Calculated properties

MS1 run on PdIrGe (P63mc, No. 186) finished: cell volume per atom = 14.9 A^3/atom
DFT (LDA) run on ordered Mg0.5Zn0.5Se (P-4m2, No. 115), +2.25% isotropic strain within the (001) plane finished: cell volume per atom = 23.9 A^3/atom
SevenNet-0 (machine-learned potential) run on YCoNiB2 (I-4m2, No. 119) finished: cell volume per atom = 12.0 A^3/atom
CAM-B3LYP run on BeAg2TiSe4 (I-4, No. 82), at a pressure of 3 GPa finished: cell volume per atom = 22.7 A^3/atom
DFT (PBEsol) run on Sr2AgO2Br (R-3m, No. 166) finished: cell volume per atom = 22.7 A^3/atom
DFT (PBEsol) run on Sr2YLuAg2Se6 (Cm, No. 8) finished: cell volume per atom = 24.8 A^3/atom
r2SCAN+SOC run on Mg2Pb2SnS5 (R3m, No. 160) finished: cell volume per atom = 22.6 A^3/atom
DFT (PBEsol) run on Cd3Zn2SeSTe3 (Cm) finished: cell volume per atom = 28.2 A^3/atom
SevenNet-l3i5 (machine-learned potential) run on Rb2NaLiTe2 (P-4m2, No. 115) finished: cell volume per atom = 36.0 A^3/atom
vdW-DF-cx run on ordered Sc0.5Al0.5N (R-3m, No. 166), at a pressure of 5 GPa finished: cell volume per atom = 9.7 A^3/atom
TM run on HfNb2Mn (Immm, No. 71) finished: cell volume per atom = 16.7 A^3/atom
r2SCAN+SOC run on Nb2Cr3Mo (R-3m) finished: cell volume per atom = 14.6 A^3/atom
rMS-RPBEl run on NbCo4Ag (F-43m, No. 216) (remark: doubtful) finished: cell volume per atom = 12.7 A^3/atom
SCAN+rVV10 run on BaSrBiTaO6 (Cm, No. 8) finished: cell volume per atom = 15.2 A^3/atom
DFT (PBEsol) run on Ba2Bi2O2S3 (C2/m) finished: cell volume per atom = 24.0 A^3/atom
hybrid DFT (HSE06) run on BaMg3La2 (P4/mmm, No. 123), -3% [110] uniaxial strain finished: cell volume per atom = 34.2 A^3/atom
r2SCAN+rVV10 run on Na2MnSnS4 (I-4, No. 82), +1% isotropic strain within the (001) plane (remark: doubtful: it relaxed to a cell whose proportions differ from the given one's by over 8%) finished: cell volume per atom = 24.5 A^3/atom
r2SCAN+SOC run on NbPt2 (I4/mmm) finished: cell volume per atom = 16.2 A^3/atom [measured: NbPt2 (Immm): volume 15.60 Å³/atom (diffraction)]
BEEF-vdW run on Pb4CdTe2Se3 (Cm, No. 8) finished: cell volume per atom = 32.6 A^3/atom
r2SCAN+D4 run on ordered Mg0.8Zn0.2Se (R3m, No. 160) finished: cell volume per atom = 25.3 A^3/atom
AM05 run on Li2CuVS3Se (Cm, No. 8) finished: cell volume per atom = 24.4 A^3/atom
SevenNet-0 (machine-learned potential) run on La2CrMoO8 (C2) finished: cell volume per atom = 13.9 A^3/atom
DFT (PBEsol) run on GdScCu2O2Te2 (P4mm, No. 99) finished: cell volume per atom = 17.3 A^3/atom
DFT (PBEsol) run on In3Al2P2Sb3 (R3m, No. 160), -1.5% isotropic strain within the (0001) plane finished: cell volume per atom = 28.0 A^3/atom
DFT (r2SCAN) run on ordered MnAl1.5In0.5 (Fmmm, No. 69) finished: cell volume per atom = 17.8 A^3/atom
DFT (r2SCAN) run on InAl3N2Sb2 (Cm, No. 8) finished: cell volume per atom = 20.3 A^3/atom
LAK run on InAlO3 (R3m, No. 160) finished: cell volume per atom = 11.1 A^3/atom
rev-vdW-DF2 run on Sr2RuGa (R3m, No. 160), at a pressure of 4.5 GPa finished: cell volume per atom = 28.1 A^3/atom
DFT (r2SCAN) run on Ga3P2As (P3m1, No. 156), -3% isotropic strain within the (0001) plane finished: cell volume per atom = 20.1 A^3/atom
HSEsol run on Ti4Bi2Sb5As (Amm2, No. 38), +2.4% isotropic strain within the (010) plane finished: cell volume per atom = 21.4 A^3/atom
DFT (r2SCAN) run on MgSbSe2I (C2/m, No. 12) finished: cell volume per atom = 28.4 A^3/atom
DFT (r2SCAN) run on PdNi2AgSn2 (Cmmm, No. 65), +1.6% isotropic strain within the (100) plane finished: cell volume per atom = 18.1 A^3/atom